BaUO2F4 (#12), temperature: 300 by self-consistent phonons (a learned potential corrected by PBEsol, on DFT's structure as the potential relaxed it when warm) → lowest static phonon frequency in the supercell at room temperature from SCPH with a PBEsol-corrected machine-learning potential -50 cm^-1, static frequency of the softest cell-doubling phonon at room temperature (SCPH, PBEsol-corrected potential) 5 cm^-1, static SCPH frequency of the lowest Γ-point optical mode at room temperature with a PBEsol-corrected potential -50 cm^-1, degree of anharmonicity at room temperature from SCPH with a PBEsol-corrected machine-learning potential 0.34
Ba2NF (#164), temperature: 300 by self-consistent phonons (a learned potential corrected by PBEsol, on DFT's structure as the potential relaxed it when warm) → lowest static phonon frequency in the supercell at room temperature from SCPH with a PBEsol-corrected machine-learning potential 25 cm^-1, static frequency of the softest cell-doubling phonon at room temperature (SCPH, PBEsol-corrected potential) 25 cm^-1, static SCPH frequency of the lowest Γ-point optical mode at room temperature with a PBEsol-corrected potential 74 cm^-1, degree of anharmonicity σ at room temperature from SCPH, as relaxed with a machine-learning potential corrected to PBEsol 0.32, V_atom (300 K, SCPH, PBEsol-corrected machine-learned force field) 21.97 Å3/atom, vibrational Helmholtz free energy F_vib at room temperature from SCPH calculations with a PBEsol-corrected interatomic potential -32.0 meV atom⁻¹
ScRhPdPb (#216), temperature: 300 by self-consistent phonons (a learned potential corrected by PBEsol, on DFT's structure as the potential relaxed it when warm) → lowest static phonon frequency in the supercell at room temperature from SCPH with a PBEsol-corrected machine-learning potential -14 cm^-1, static frequency of the softest cell-doubling phonon at room temperature (SCPH, PBEsol-corrected potential) 40 cm^-1, static SCPH frequency of the lowest Γ-point optical mode at room temperature with a PBEsol-corrected potential 94 cm^-1, degree of anharmonicity at room temperature from SCPH with a PBEsol-corrected machine-learning potential 0.36, V_atom (300 K, SCPH, PBEsol-corrected machine-learned force field) 17.59 Å3/atom, lowest dynamically stable temperature from SCPH with a PBEsol-corrected potential 710 K
Cs6OS2 (#225), temperature: 300 by self-consistent phonons (a learned potential corrected by PBEsol, on DFT's structure as the potential relaxed it when warm) → lowest static phonon frequency in the supercell at room temperature from SCPH with a PBEsol-corrected machine-learning potential -17 cm^-1, static frequency of the softest cell-doubling phonon at room temperature (SCPH, PBEsol-corrected potential) -17 cm^-1, static SCPH frequency of the lowest Γ-point optical mode at room temperature with a PBEsol-corrected potential -16 cm^-1, degree of anharmonicity σ at room temperature from SCPH, as relaxed with a machine-learning potential corrected to PBEsol 0.60, V_atom (300 K, SCPH, PBEsol-corrected machine-learned force field) 36.52 Å3/atom
ThAu2In (Fm-3m), temperature: 300 by self-consistent phonons (a learned potential corrected by PBEsol, on DFT's structure as the potential relaxed it when warm) → lowest static phonon frequency in the supercell at room temperature from SCPH with a PBEsol-corrected machine-learning potential 19 cm^-1, static frequency of the softest cell-doubling phonon at room temperature (SCPH, PBEsol-corrected potential) 19 cm^-1, static SCPH frequency of the lowest Γ-point optical mode at room temperature with a PBEsol-corrected potential 73 cm^-1, degree of anharmonicity at room temperature from SCPH with a PBEsol-corrected machine-learning potential 0.30, V_atom (300 K, SCPH, PBEsol-corrected machine-learned force field) 22.34 Å3/atom, vibrational Helmholtz free energy F_vib at room temperature from SCPH calculations with a PBEsol-corrected interatomic potential -82.6 meV atom⁻¹ [lab value: volume 22.09 Å³/atom (diffraction)]
KMgBi (#129), temperature: 300 by self-consistent phonons (a learned potential corrected by PBEsol, on DFT's structure as the potential relaxed it when warm) → lowest static phonon frequency in the supercell at room temperature from SCPH with a PBEsol-corrected machine-learning potential 19 cm^-1, static frequency of the softest cell-doubling phonon at room temperature (SCPH, PBEsol-corrected potential) 19 cm^-1, static SCPH frequency of the lowest Γ-point optical mode at room temperature with a PBEsol-corrected potential 53 cm^-1, degree of anharmonicity at room temperature from SCPH with a PBEsol-corrected machine-learning potential 0.26, V_atom (300 K, SCPH, PBEsol-corrected machine-learned force field) 33.79 Å3/atom, vibrational Helmholtz free energy F_vib at room temperature from SCPH calculations with a PBEsol-corrected interatomic potential -53.2 meV atom⁻¹
BaSn4Te5 (I4/mmm), temperature: 300 by self-consistent phonons (a learned potential corrected by PBEsol, on DFT's structure as the potential relaxed it when warm) → lowest static phonon frequency in the supercell at room temperature from SCPH with a PBEsol-corrected machine-learning potential 4 cm^-1, static frequency of the softest cell-doubling phonon at room temperature (SCPH, PBEsol-corrected potential) 7 cm^-1, static SCPH frequency of the lowest Γ-point optical mode at room temperature with a PBEsol-corrected potential 18 cm^-1, lowest static ω_opt(Γ) if that mode is polar (SCPH, 300 K, PBEsol-corrected potential) 18 cm^-1, degree of anharmonicity σ at room temperature from SCPH, as relaxed with a machine-learning potential corrected to PBEsol 0.48, V_atom (300 K, SCPH, PBEsol-corrected machine-learned force field) 34.20 Å3/atom
HgNiF6 (R-3m), temperature: 300 by self-consistent phonons (a learned potential corrected by PBEsol, on DFT's structure as the potential relaxed it when warm) → lowest static phonon frequency in the supercell at room temperature from SCPH with a PBEsol-corrected machine-learning potential -34 cm^-1, static frequency of the softest cell-doubling phonon at room temperature (SCPH, PBEsol-corrected potential) -14 cm^-1, static SCPH frequency of the lowest Γ-point optical mode at room temperature with a PBEsol-corrected potential -34 cm^-1, degree of anharmonicity at room temperature from SCPH with a PBEsol-corrected machine-learning potential 0.40
AgGe2SbTe4 (#160), temperature: 300 by self-consistent phonons (a learned potential corrected by PBEsol, on DFT's structure as the potential relaxed it when warm) → lowest static phonon frequency in the supercell at room temperature from SCPH with a PBEsol-corrected machine-learning potential 20 cm^-1, static frequency of the softest cell-doubling phonon at room temperature (SCPH, PBEsol-corrected potential) 20 cm^-1, static SCPH frequency of the lowest Γ-point optical mode at room temperature with a PBEsol-corrected potential 47 cm^-1, lowest static ω_opt(Γ) if that mode is polar (SCPH, 300 K, PBEsol-corrected potential) 47 cm^-1, degree of anharmonicity σ at room temperature from SCPH, as relaxed with a machine-learning potential corrected to PBEsol 0.36, V_atom (300 K, SCPH, PBEsol-corrected machine-learned force field) 26.91 Å3/atom